Simulation summary

We ran r2SCAN+D4 on C6Cl2N2S4 (P21/c) (at 6 GPa) and found that its conduction-band effective mass is 0.87 m0.
When NiCu5Pd3 (Imm2) is calculated with WC, the near-Fermi-level density of states (DOS, window half-width ≈ 0.2 eV) is 0.664 states/eV per atom.
When tetragonal Ti2Rh2Co2ZnAl (P-4m2) is calculated with r²SCAN, the formation energy is -0.7 eV per atom.
We ran PBEsol on orthorhombic Y-Au-In compound YAu4In (Cmmm) and found that its calculated E_gap is 0.0 eV.
We ran PET-OMat-S (machine-learned potential) on monoclinic calcium niobium vanadium oxide (CaNbVO6) (Cm) (strained +4.5% in shear between [010] and [100]) and found that its strain energy is 3.941 meV/atom and its σ_shear is 2.061 GPa.
We ran PET-MAD-S 1.6 (machine-learned potential) on cubic SrCa3Po4 (Pm-3m) (+1% (110) biaxial strain) and found that its volume is 36 Å³/atom.
We ran PBEsol on monoclinic copper germanium sulfide (Cm) (Cm atomic arrangement) (remark: doubtful: it relaxed to a cell whose proportions differ from the given one's by over 8%) and found that its reflectivity at 589 nm is 29.38 %, its refractive index at 589 nm is 3.003, its extinction coefficient k at 589 nm is 0.993, its refractive index at 193 nm is 2.262 and its extinction coefficient k at 193 nm is 1.901.
We ran r²SCAN on hexagonal Zn-Zr-Pd compound ZnZrPd2 (P6_3/mmc) and found that its calculated E_gap is 0.0 eV.
We ran AM05 on Cs2CrClBr5 (I4mm) (spins alternating (001) planes) and found that its magnetic moment is 0.0 μB/atom.
We ran r²SCAN on tetragonal Pd8SeS (P-4) (+1.6% strain along the [100] axis, no transverse cell relaxation) and found that its near-Fermi-level density of states (DOS, window half-width ≈ 0.2 eV) is 0.497 states/eV per atom, its strain energy is 2.496 meV/atom and its uniaxial normal stress (compression negative) is 3.219 GPa.
We ran PBEsol on hexagonal molybdenum manganese germanide (MoMnGe) (P-62m) and found that its volume is 13 Å³/atom.
We ran PET-OMat-S (machine-learned potential) on rhombohedral NiCo3Ge3Si (R3) and found that its G_Hill is 73.08 GPa, its Young's modulus (Voigt–Reuss–Hill average) is 190.7 GPa, its elastic constant C11 is 269.6 GPa, its elastic constant C12 is 112.3 GPa, its elastic constant C13 is 103.8 GPa and its elastic constant C33 is 287.2 GPa.
When tetragonal yttrium manganese osmium silicide (Y2Mn3OsSi4) (P-4m2) is calculated with PBEsol (remark: without LO-TO splitting), the highest Γ-point phonon frequency is 438 cm-1.
We ran r²SCAN on Al4N2AsSb (Pmm2) (+1% biaxial strain in the (100) plane) and found that its near-Fermi-level density of states (DOS, window half-width ≈ 0.2 eV) is 0.183 states/eV per atom.
When triclinic Al4S4BrClI2 (P1) is calculated with PET-OMAD-S (machine-learned potential) (remark: doubtful: it includes the strain energy of another functional's geometry), the formation energy is -1.1 eV per atom.
We ran PBEsol+D3(BJ) on Cu3Au-type TiPt3 ([110] axis strained uniaxially by -3%) (remark: doubtful) and found that its near-Fermi-level density of states (DOS, window half-width ≈ 0.2 eV) is 0.466 states/eV per atom.
We ran r²SCAN on Ti8Fe3Ag (P4/mmm) and found that its mass density is 6.146 g cm⁻³, its avg. NN distance r_NN is 2.622 Å, its cell length a is 2.962 Å, its c lattice constant is 20.27 Å and its average distance from the Fe site to its 8 nearest neighbors is 2.552 Å.
In experiments on TlCuSe (P4/nmm), the formation enthalpy is -81.37 kJ/mol, or -0.2811 eV/atom (298 K, EMF of cells with a Cu+ solid electrolyte). We ran PBEsol on hexagonal thallium copper selenide (TlCuSe) (P6_3/mmc) and found that its formation energy is -0.2 eV per atom.
When rhombohedral Ni-Sn compound Ni4Sn (R-3m) is calculated with PET-OMat-S (machine-learned potential), the frequency of the lowest Γ-point optical mode (negative values denote imaginary frequencies) is 79.59 cm-1.
When hexagonal Y-Ni-Mn-Al compound Y3Ni2MnAl3 (P-62m) (-0.75% (0001) biaxial strain) is calculated with r²SCAN, the near-Fermi-level density of states (DOS, window half-width ≈ 0.2 eV) is 0.626 states/eV per atom, the spin polarization P close to the Fermi level is 18.28 % and the maximum local spin moment is 3.171 μB.
We ran r²SCAN on orthorhombic GaAlBP3 (Imm2) and found that its orientationally averaged effective hole mass (harmonic average) is 0.291 m0.
When Ca2Zn4AlSi3 (C222) is calculated with SG4, the formation energy is -0.3 eV per atom.
Experiment gives MgTe (P63mc) a volume of 32.42 Å³/atom (diffraction). When NiAs-type MgTe (P63/mmc) is calculated with r²SCAN, the volume is 26 Å³/atom.
We ran PBEsol+DMFT on tetragonal Mn-Ir-Pt compound MnIrPt6 (I4/mmm) and found that its largest persistent d-electron local moment in the paramagnet is 4.200 μB and its largest unscreened (instantaneous) d-shell local moment is 4.278 μB.